Calculated properties

We ran MACE-MPA-0 (machine-learned potential) on 2H-CuGaO2 (P63/mmc) and found that its V/N is 11.5 Å³/atom. Measurements on CuGaO2 (R-3m) find a volume of 11.32 Å³/atom (diffraction).